Simulation summary

When ZnInAsTe in R3m is calculated with DFT (r2SCAN), the E_f is -0.47 eV per atom. We ran DFT (r2SCAN) on Li3MgZn in Cmcm and found that its incompressibility is 26 GPa. We ran DFT (r2SCAN) on Ti₃Ge in I-4 and found that its volume is 16.7 A^3/atom. When ZrTi3Al4 in P4/mmm is calculated with DFT (r2SCAN) (remark: the magnetic order is undecided), the net spin moment is 0.00 Bohr magnetons per atom. We ran DFT (r2SCAN) on LiSc₃Cu₈ in R3m and found that its incompressibility is 109 GPa. When FeB-type HfSi in Pnma is calculated with the Boltzmann equation for a metal (r2SCAN, scaled by Ziman's formula, with PBEsol's spin-orbit correction), the Ziman resistivity ρ_e-ph at T = 77 K (r²SCAN plus SOC correction, if any) is 3.19 micro-ohm cm. When Mo₃Al₈(31-2) surface in C2/m is calculated with DFT (r2SCAN), the E_surf is 1.88 J m⁻². When the (11-21) surface of TiO in P-62m is calculated with DFT (r2SCAN), the E_surf is 2.09 J m⁻². We ran DFT (r2SCAN) on Ni3PtAl4 in P4/mmm and found that its net spin moment is 0.00 Bohr magnetons per atom. We ran DFT (r2SCAN) on ZnPtF6 in R-3 (temperature: 300) and found that its c-axis phonon thermal conductivity κ_ph at T = 300 K (Boltzmann transport equation, r²SCAN meta-GGA) is 8.61 W m⁻¹ K⁻¹. We ran DFT (r2SCAN) on PbAu₃O₆ in C2/m (remark: the magnetic order is undecided) and found that its net spin moment is 0.08 Bohr magnetons per atom. We ran r2SCAN+rVV10 on orthorhombic Sr₂Ge in Pnma and found that its rigidity modulus is 19 GPa and its Young's modulus E is 47 GPa. When Dy₂BC in Cmcm (spin-orbit: if heavy) is calculated with anisotropic Eliashberg theory in r2SCAN, the anisotropic Migdal–Eliashberg critical temperature T_c (r²SCAN, SOC-corrected where applicable) is 15.5 K. We ran DFT (r2SCAN) on Ca₂IrO₅(001) surface in Pnma (remark: perhaps lowered by a distortion) and found that its E_surf is 0.84 J m⁻². When ordered Mg₀.₂Zn₀.₈O in Cm (temperature: 300) is calculated with DFT (r2SCAN), the maximum directional lattice thermal conductivity at 300 K from the Boltzmann transport equation with r2SCAN is 27.71 W m⁻¹ K⁻¹, the mean κ_lat at 300 K with no phonon–isotope scattering (r2SCAN phonon BTE) is 25.89 W m⁻¹ K⁻¹, the relative weight of four-phonon processes in the scattering of heat-conducting phonons at 300 K (r2SCAN Boltzmann transport) is 9.1 %, the MFP below which phonons contribute 50% of κ_lat at 300 K (r²SCAN, BTE) is 140.2 nm, the lattice thermal conductivity κ_a at 300 K from r2SCAN BTE calculations is 21.92 W m⁻¹ K⁻¹ and the κ_lat,b (300 K, BTE, r2SCAN) is 27.71 W m⁻¹ K⁻¹. When wurtzite MgSe in P63mc is calculated with r2SCAN's bands fitted to HSE06's (with spin-orbit coupling), the bandgap of the input band structure (HSE06 with SOC) is 3.58 eV. When PmHg₂Te in Cmcm is calculated with r2SCAN+rVV10, the E_f is -0.92 eV per atom. We ran hybrid DFT (HSE06) on LaCuTeS in P2₁/c and found that its calculated smallest direct gap is 1.05 eV. When zinc-blende ZnS in F-43m is calculated with Boltzmann equation in r2SCAN, the κ_L anisotropy (max/min) at 300 K from the r²SCAN phonon BTE is 1.00, the lattice contribution to the thermal conductivity along the least conducting axis at 300 K, calculated by solving the BTE with the r²SCAN functional is 35.96 W m⁻¹ K⁻¹, the mean relative phonon linewidth at 300 K (r2SCAN) is 1.8 % and the r2SCAN BTE lattice thermal conductivity at 300 K, averaged over x, y and z is 35.96 W m⁻¹ K⁻¹. As measured, ZnS (F-43m) has a thermal conductivity of 18.6 W/(m K) (polycrystal, 99.99% dense, 300 K, steady-state longitudinal heat flow). We ran DFT (r2SCAN) on YScO₂ in R-3m and found that its volume is 16.7 A^3/atom. We ran DFT (r2SCAN) on HfZrSb in I4/mmm and found that its rigidity modulus is 38 GPa and its Young's modulus E is 104 GPa. When Li₆TaNbTe₈ in P-4m2 is calculated with DFT (r2SCAN), the volume is 36.5 A^3/atom. We ran hybrid DFT (HSE06) on Ba2MgGe2O7 in P-421m and found that its volume is 16.3 A^3/atom. When Bi₄Al₇CrO₁₈ in P2 is calculated with DFT (r2SCAN), the largest atomic magnetic moment is 2.38 μ_B, the magnetisation μ_0M is 0.00 T and the FM stabilisation energy against the most favourable competing order is -1 meV per magnetic atom. We ran perturbation theory (r2SCAN) on ScNbO2(SeO3)2 in P21/c and found that its AMSET input high-frequency relative permittivity is 3.5. We ran DFT (r2SCAN) on RbLiSe in P4/nmm and found that its calculated bandgap is 2.95 eV. When NiCu₇ in Fm-3m is calculated with DFT (r2SCAN), the incompressibility is 172 GPa. We ran hybrid DFT (HSE06) on Li₃Ni₅O₁₀ in P-1 (temperature: 300) and found that its fraction of the scattering of heat-carrying phonons arising from four-phonon (4ph) processes in an HSE06 Boltzmann transport calculation at 300 K is 14.3 % and its phonon mean free path at 50% cumulative lattice thermal conductivity at 300 K (BTE, HSE06) is 20.0 nm. When Th₅AsS₄ in Immm is calculated with DFT (r2SCAN), the r.m.s. velocity on the Fermi surface is 6.18 10⁵ m/s, the plasma frequency ω_p along a is 5.13 eV, the plasma frequency along the b axis is 4.96 eV and the intraband plasma frequency for c-axis polarisation is 4.92 eV. We ran r2SCAN, from the Fermi surface on Nb₃Co in Pm-3n and found that its average Drude plasma frequency is 2.96 eV. We ran DFT (r2SCAN) on geikielite (MgTiO₃) and found that its net spin moment is 0.00 Bohr magnetons per atom. When K₂PdAs₂ in Cmcm is calculated with DFT (r2SCAN), the rigidity modulus is 12 GPa and the Young's modulus E is 32 GPa.